Computed values

compound; space group; system; method; volume [Å³/atom]; measured
Cd4S3Te; Cm; -; PBEsol; 26.7; -
Cd2SSe; Cm; Cm configuration, 56% heteroatomic pairs; PET-OMAD-S (machine-learned potential); 26.4; -
Al2B3N4As; Cm; -; PBEsol; 9.0; -
HfTi3O8; Cmmm; -1.5% biaxial strain parallel to (100); PBEsol; 10.7; -
Ba2PbTi3O9; P4/mmm; -; PBEsol; 12.4; -
4H-Si; -; -; GFN1-xTB (tight binding); 22.0; Si (Fd-3m): volume = 20.02 Å³/atom (298 K, diffraction)
HoAgSe2; I4_1/amd; -; PBEsol; 23.0; -
RhCo2; P-3m1; -1% biaxial strain parallel to (0001); PBEsol; 11.5; -
ScSbO4; I4_1/amd; -; MACE-MPA-0 (machine-learned potential); 13.4; -
BaSnO2S; P4/mmm; at 2.5 gigapascals; PET-MAD-S 1.6 (machine-learned potential); 17.4; -
rock-salt NbC; Fm-3m; -1.6% biaxial strain in the (001) plane; PET-OMat-S (machine-learned potential); 11.2; unstrained NbC (Fm-3m): volume = 11.16 Å³/atom (diffraction)
AuGaSTe; R3m; at 1 gigapascals; PBE+D3(BJ); 25.0; -
SnGeSe2; R-3m; -; PET-MAD-S 1.6 (machine-learned potential); 24.9; -
Ge3Si3N8; C2; -2% biaxial strain parallel to (010); PBEsol; 10.3; -
Sc3AlN4; Pm; -; PBE; 12.8; -
Ni2Cu; I4/mmm; -; PBEsol; 10.7; -
Mo2Se3Te; P3m1; uniaxial [11-20] strain of +2.4%; SevenNet-l3i5+D3(BJ) (machine-learned potential); 21.2; -
W3Mn3Pt2; P-6m2; -1.5% biaxial strain parallel to (11-20); PBEsol; 13.5; -
Ge3SnO8; P2/m; -; PBEsol; 10.1; -
Zr2TiGeO8; Cm; -; rigid-ion Morse (force field); 13.4; -
Ti4Co7Ge6; Im-3m; -; MACE-MPA-0 (machine-learned potential); 13.2; -
C15 TiCo2; -; uniaxial [001] strain of -1.5%; SevenNet-0 (machine-learned potential); 12.2; unstrained TiCo2 (Fd-3m): volume = 12.55 Å³/atom (diffraction)
Si2C; P3m1; -; LDA; 12.3; -
TaWS4; Cm; -; PBE+D3(BJ); 17.9; -
HfZrN2; P4/mmm; -; LDA; 11.4; -
SrTiO3; Imma; uniaxial [100] strain of -1.5%; CHGNet 0.3.0 (machine-learned potential); 12.2; unstrained SrTiO3 (Pm-3m): volume = 11.85 Å³/atom (diffraction)
hexagonal close-packed Sr; -; -; r2SCAN; 57.1; Sr (Fm-3m): volume = 56.32 Å³/atom (diffraction)
YSc6N7; C2/m; +2% biaxial strain parallel to (010); TPSS; 12.3; -
VSnS2Se2; P3m1; +0.75% biaxial strain parallel to (0001); PBE+D3(BJ); 21.4; -
PbSnO3; Amm2; -; PBE; 14.7; PbSnO3 (Fd-3m): volume = 15.39 Å³/atom (diffraction)
Al3InN4; Cm; +1.5% uniaxial strain along [010]; r2SCAN; 11.7; -
InGa3Te4; P3m1; uniaxial [1-100] strain of -0.75%; rVV10; 32.8; -